Calculated properties

HSE06 run on Ag2CdGeS4 [Pna21], Au_{Cd} defect, 1 in every 4 substituted finished: calculated largest E_g near the Fermi energy = 1.599 eV, calculated HOMO-LUMO energy gap ΔE_HL = 0.000 eV [measured: undoped Ag2CdGeS4 (orthorhombic, Pna2_1, Pna21): band gap = 2.32 eV]
HSE06 run on Cs3As2Cl9 [P-3m1], neutral V_{Cs} defect (site 1 of 2), 28 atoms per supercell finished: calculated largest E_g near the Fermi energy = 2.890 eV, calculated HOMO-LUMO energy gap ΔE_HL = 0.000 eV
HSE06 run on Ga2Al6As5Sb3 [Cm], neutral Sb-on-As antisite (site 4 of 5), 48-atom cell finished: calculated largest E_g near the Fermi energy = 0.793 eV, calculated HOMO-LUMO energy gap ΔE_HL = 0.793 eV
HSE06 run on AlN [Fm-3m], Te_{Al} defect, 1 in every 27 substituted finished: calculated largest E_g near the Fermi energy = 3.776 eV, calculated HOMO-LUMO energy gap ΔE_HL = 0.000 eV [measured: undoped AlN (wurtzite, P63mc): band gap = 5.9 eV (300 K)]
HSE06 run on ordered Sc0.5In0.5N [Pmmm], neutral V_{N} defect (next to 2 In and 4 Sc), 24 atoms per supercell finished: calculated largest E_g near the Fermi energy = 1.404 eV, calculated HOMO-LUMO energy gap ΔE_HL = 0.000 eV
DD-r2SCANH run on Ag3PS4 [Pmn21], Ge_{S} defect (site 2 of 3), 1 in every 16 substituted finished: calculated largest E_g near the Fermi energy = 1.784 eV, calculated HOMO-LUMO energy gap ΔE_HL = 1.784 eV [measured: undoped Ag3PS4 (Pmn21): band gap = 2.43 eV (powder, diffuse reflectance)]
MGGAC run on stannite Cu2ZnGeS4 [I-42m], Cl substituting for S, 12.5% Cl finished: calculated largest E_g near the Fermi energy = 0.388 eV, calculated HOMO-LUMO energy gap ΔE_HL = 0.000 eV [measured: undoped Cu2ZnGeS4 (stannite, I-42m): band gap = 2.25 eV (300 K, direct)]
HSE06 run on Ga4Al3P7 [Imm2], Pb_{Ga} defect (site 2 of 2), 1 in every 8 substituted finished: calculated largest E_g near the Fermi energy = 1.210 eV, calculated HOMO-LUMO energy gap ΔE_HL = 0.000 eV
PBE0 run on Eu3B2O6 [R-3c] finished: calculated largest E_g near the Fermi energy = 3.175 eV, calculated HOMO-LUMO energy gap ΔE_HL = 3.175 eV, maximum local spin moment = 6.834 μ_B
r²SCAN run on Sr2AlNbO6 [Fm-3m], Na_{Al} defect, 1 in every 4 substituted finished: calculated largest E_g near the Fermi energy = 2.952 eV, calculated HOMO-LUMO energy gap ΔE_HL = 0.361 eV
TASK run on WMoSe3Te [Pmm2] finished: calculated largest E_g near the Fermi energy = 0.711 eV, calculated HOMO-LUMO energy gap ΔE_HL = 0.711 eV
r²SCAN run on karrooite (MgTi2O5) [Cmcm], C substituting for O (next to 2 Mg and 2 Ti), 1 in 30 finished: calculated largest E_g near the Fermi energy = 1.165 eV, calculated HOMO-LUMO energy gap ΔE_HL = 1.165 eV [measured: undoped MgTi2O5 (Cmcm): band gap = 3.6 eV (298 K)]
HSE06 run on Bi3SbTe6 [P21/m], Si substituting for Bi (site 2 of 3), 1 in 12 finished: calculated largest E_g near the Fermi energy = 0.399 eV, calculated HOMO-LUMO energy gap ΔE_HL = 0.000 eV
r2SCAN+D3(BJ) run on GaAlTeSe [P3m1], neutral Se_{Ga} defect (next to 1 Al and 3 Te), 48 atoms per supercell finished: calculated largest E_g near the Fermi energy = 0.309 eV, calculated HOMO-LUMO energy gap ΔE_HL = 0.124 eV
HSE06 run on SrScPO [Pmc21], neutral V_{O} defect, 32 atoms per supercell (remark: doubtful) finished: calculated largest E_g near the Fermi energy = 1.235 eV
r²SCAN run on AcCd2BiO6 [R3], Au substituting for Cd (site 2 of 2), 1 in 6 finished: calculated largest E_g near the Fermi energy = 1.473 eV, calculated HOMO-LUMO energy gap ΔE_HL = 0.000 eV
HSE06 run on Pb3CdSn2S6 [P-1], neutral Cd_{Sn} defect, 36 atoms per supercell finished: calculated largest E_g near the Fermi energy = 0.819 eV, calculated HOMO-LUMO energy gap ΔE_HL = 0.819 eV
HSE06 run on Sb2Se2Te [R-3m], Ni_{Sb} defect, 1 in every 26 substituted (remark: doubtful: the k-mesh, or the interpolation on it, may be too coarse) finished: calculated largest E_g near the Fermi energy = 0.647 eV, total magnetic moment per cell = 3 μ_B
HISS run on NbVO5 [Pnma] finished: calculated largest E_g near the Fermi energy = 3.913 eV, calculated HOMO-LUMO energy gap ΔE_HL = 3.913 eV
r2SCAN+D4 run on ordered Hg0.25Zn0.75S [Pm], P_{S} defect (site 3 of 4), 1 in every 16 substituted finished: calculated largest E_g near the Fermi energy = 1.601 eV, calculated HOMO-LUMO energy gap ΔE_HL = 0.000 eV
HSE06 run on KH3Cu2P2O8F2 [C2/m], neutral V_{O} defect (site 1 of 3), 36 atoms per supercell (remark: doubtful: the run may have ended in a false, metastable or unconverged electronic or spin state) finished: calculated largest E_g near the Fermi energy = 2.092 eV, calculated HOMO-LUMO energy gap ΔE_HL = 2.092 eV
PBEsol run on Na2PbMnCl6 [R3], neutral Cl interstitial, 30-atom cell finished: calculated largest E_g near the Fermi energy = 0.711 eV, calculated HOMO-LUMO energy gap ΔE_HL = 0.114 eV
r2SCAN0 run on PBr5 [Pbcm], neutral V_{P} defect, 48 atoms per supercell (remark: doubtful) finished: calculated largest E_g near the Fermi energy = 1.751 eV
HISS run on Ca2GeS4 [P21], N substituting for S (site 3 of 4), 1 in 16 finished: calculated largest E_g near the Fermi energy = 3.230 eV, calculated HOMO-LUMO energy gap ΔE_HL = 3.230 eV, total magnetic moment per cell = 1 μ_B, maximum local spin moment = 0.655 μ_B
HSE06 run on Pb3SnTe4 [R-3m] finished: calculated largest E_g near the Fermi energy = 0.946 eV, calculated HOMO-LUMO energy gap ΔE_HL = 0.946 eV
r²SCAN run on TiO2-II [Pbcn], As substituting for O, 1 in 32 finished: calculated largest E_g near the Fermi energy = 1.394 eV, calculated HOMO-LUMO energy gap ΔE_HL = 0.322 eV [measured: TiO2 (Pbcn): optical gap = 3.18 eV (nanostructure, roughly, taken as an indirect gap, at an unstated temperature, by EELS and diffuse reflectance, on a nanocrystalline powder)]
DD-RSH-CAM run on CdAs2 [I4122] finished: calculated largest E_g near the Fermi energy = 0.928 eV, calculated HOMO-LUMO energy gap ΔE_HL = 0.928 eV [measured: band gap = 1.0 eV (298 K)]
r²SCAN run on MgScAg2F7 [Imm2], Cl_{F} defect (site 1 of 6), 1 in every 28 substituted finished: calculated largest E_g near the Fermi energy = 2.408 eV, calculated HOMO-LUMO energy gap ΔE_HL = 2.408 eV
HSE06 run on Cs2NaTlF6 [Fm-3m], O_{F} defect, 16.7% O substitution (remark: doubtful: the run may have ended in a false, metastable or unconverged electronic or spin state) finished: calculated largest E_g near the Fermi energy = 3.027 eV, calculated HOMO-LUMO energy gap ΔE_HL = 0.000 eV
HSEsol run on Ga2O3 [P63/mmc], neutral V_{O} defect (4-fold site), 40 atoms per supercell finished: calculated largest E_g near the Fermi energy = 2.418 eV, calculated HOMO-LUMO energy gap ΔE_HL = 2.418 eV [measured: undoped Ga2O3 (β, monoclinic): band gap = 4.6 eV (direct, approximate)]
HSE06 run on Cs3ZnH5 [I4/mcm] finished: calculated largest E_g near the Fermi energy = 3.716 eV, calculated HOMO-LUMO energy gap ΔE_HL = 3.716 eV
DD-RSH-CAM run on RhTe6Cl3 [R-3c] finished: calculated largest E_g near the Fermi energy = 1.843 eV, calculated HOMO-LUMO energy gap ΔE_HL = 1.843 eV